Formula; Symmetry; System; Functional; Volume per atom [A^3/atom]; experiment
ZrS2; Pca21; at 7.5 GPa; PET-OMAD-S (machine-learned potential); 18; -
NiAs-type MoN; P63/mmc; +1.5% biaxial strain in the (0001) plane; PBE; 10; unstrained MoN (P63mc): volume = 10.01 Å³/atom (diffraction)
BaSnP2O8; C2/m; -; PBE; 15; volume = 14.13 Å³/atom (293 K, diffraction)
orthorhombic VNa3P2Cl2; Fmm2; -; PBE; 29; -
orthorhombic NiPtFeMn; Pmmm; -; PBE; 13; -
rhombohedral Pb2Rh3S2; R-3m; -; LDA; 18; -
tetragonal HfSiS; P4/nmm; (001)-plane biaxial strain: -1%; MACE-MPA-0 (machine-learned potential); 16; unstrained HfSiS (P4/nmm): volume = 16.52 Å³/atom (diffraction)
cubic AlMn3C; Pm-3m; pressurized to 2.5 GPa; PBE; 11; -
Cr2NiP; I-4; -; PBE; 11; -
tetragonal ZrWO4; P4/mmm; -; MACE-MPA-0 (machine-learned potential); 11; -
PdNiGeSi; Pmn21; -; PBE; 14; -
monoclinic CrPtO2; C2/m; +2.4% strain applied along the [001] axis; MACE-MPA-0 (machine-learned potential); 12; -
orthorhombic Si3Ge2Sn; Imm2; (001)-plane biaxial strain: +2.4%; r2SCAN; 24; -
tetragonal InCu; P4/mmm; relaxed from Cmmm; r2SCAN; 17; -
rhombohedral Al4Ga3NAs6; R3m; -; r2SCAN; 21; -
Ga4P2AsSb; Pmm2; -1% biaxial strain in the (100) plane; SevenNet-0+D3(BJ) (machine-learned potential); 22; -
CsCl-type cesium auride; -; -; RPBE; 49; volume = 38.60 Å³/atom (293 K, diffraction)
MgTi4O8; R-3m; +0.8% biaxial strain in the (0001) plane; PBEsol; 11; -
tetragonal CoRuGeSi; P4mm; -; SevenNet-0 (machine-learned potential); 12; -
TiSO5; Pnma; at 4.5 GPa; PBEsol; 13; TiSO5 (Pnma) at ambient pressure: volume = 12.95 Å³/atom (298 K, diffraction)
InAlCdO4; R3m; -; r2SCAN+D3(BJ)-ATM; 12; -
tetragonal NdSb (neodymium antimonide); I4/mmm; -; PBEsol; 31; NdSb (Fm-3m): volume = 31.82 Å³/atom (diffraction)
trigonal GePb4C; P3m1; -; r2SCAN; 28; -
NaCl-type tin monoselenide; -; -; PBEsol; 26; volume = 27.27 Å³/atom (diffraction)